- BAlSb2 (R3m): CHGNet 0.3.0 (machine-learned potential) (remark: doubtful: it relaxed to a cell whose proportions differ from the given one's by over 8%) average volume per atom 22.8 Å³/atom
- CaMgFeH6 (F-43m): MACE-MPA-0+D3(BJ) (machine-learned potential) average volume per atom 7.9 Å³/atom
- Cd6Zn2S3Se5 (R3m): GGA-PBEsol average volume per atom 20.3 Å³/atom
- Si3Ge5 (Pmm2), ε_biax = -0.75% in the (100) plane: GGA-PBEsol average volume per atom 21.6 Å³/atom
- ScZnInO4 (R3m), ε_biax = +1.5% in the (11-20) plane: GGA-PBEsol average volume per atom 12.8 Å³/atom
- CrCTe (Pmn21), ε_biax = -2% in the (010) plane: MACE-MPA-0 (machine-learned potential) (remark: doubtful: it relaxed to a cell whose proportions differ from the given one's by over 8%) average volume per atom 15.0 Å³/atom
- NbMoN2 (P-6m2), ε_biax = -1% in the (0001) plane: GGA-PBE average volume per atom 10.3 Å³/atom
- CdZn7S6Te2 (P3m1): PET-OMat-S (machine-learned potential) average volume per atom 23.2 Å³/atom
- Zn3Pt3Si2 (Pmmm), at 12 GPa: GGA-PBEsol average volume per atom 13.2 Å³/atom
- Sn2SSe (R-3m): TPSS average volume per atom 26.0 Å³/atom
- Ba3LuCrO6 (R-3c): PBE+U average volume per atom 16.1 Å³/atom
- CoNiC2O6 (R-3), -0.8% biaxial strain in the (10-10) plane: GGA-PBE average volume per atom 9.3 Å³/atom
- Cu4OS (P-43m), +2% uniaxial strain along [111]: PET-OMAD-S+D3(BJ) (machine-learned potential) average volume per atom 15.0 Å³/atom
- rock-salt SnAs (Fm-3m): r²SCAN+D3(BJ) average volume per atom 23.3 Å³/atom
- Ge9C (Cm): GFN1-xTB (tight binding) average volume per atom 21.7 Å³/atom
- monoclinic strontium zinc tungstate, +0.75% uniaxial strain parallel to [010]: PET-MAD-S 1.6 (machine-learned potential) average volume per atom 12.5 Å³/atom [expt.: unstrained Sr2ZnWO6 (P21/c): volume 12.52 Å³/atom (diffraction)]
- NbW2Mo (P2/m): PET-OMAD-S (machine-learned potential) average volume per atom 16.0 Å³/atom
- Be5Zn (P6/mmm): GGA-PBE average volume per atom 9.4 Å³/atom
- Hf2TiGeO8 (Cm), -0.5% biaxial strain in the (001) plane: SevenNet-0 (machine-learned potential) average volume per atom 13.2 Å³/atom
- Ga3AlAs4 (Pc): GFN1-xTB (tight binding) average volume per atom 23.4 Å³/atom
- Cu2InAlO4 (P-3m1), +0.8% biaxial strain in the (0001) plane: GGA-PBEsol average volume per atom 11.9 Å³/atom
- rhombohedral perovskite potassium metaniobate: GGA-PBEsol average volume per atom 12.8 Å³/atom [expt.: KNbO3 (P4mm): volume 12.98 Å³/atom (diffraction)]
- In3Na5O4 (Pmm2), +0.5% uniaxial strain parallel to [010]: revPBE average volume per atom 19.8 Å³/atom
- Ga2SbBr (Cm): PET-OMAD-S+D3(BJ) (machine-learned potential) average volume per atom 25.6 Å³/atom
- Ca2ZrTiO6 (P4/mmm): SevenNet-l3i5 (machine-learned potential) average volume per atom 13.2 Å³/atom
- PtPb4 (P4/nbm), ε_biax = -1.5% in the (100) plane: GGA-PBE average volume per atom 27.8 Å³/atom [expt.: unstrained PtPb4 (P4/nbm): volume 26.55 Å³/atom (diffraction)]
- MoSiC2 (P3m1), ε_biax = +0.8% in the (0001) plane: PET-OMat-S (machine-learned potential) average volume per atom 11.7 Å³/atom
- KAl2Ga (F-43m): GGA-PBEsol average volume per atom 21.3 Å³/atom
- MgTe3 (P-421m), ε_biax = -2% in the (001) plane: GGA-PBEsol average volume per atom 32.1 Å³/atom
- LaSbTe3 (P21/m): LDA average volume per atom 31.4 Å³/atom
- zincblende zinc telluride: bond-order (force field) average volume per atom 27.4 Å³/atom [expt.: volume 28.08 Å³/atom (diffraction)]
- titanium(IV) oxide (TiO2) (P3121): Buckingham (force field) average volume per atom 21.4 Å³/atom [expt.: TiO2 (P42/mnm): volume 10.41 Å³/atom (diffraction)]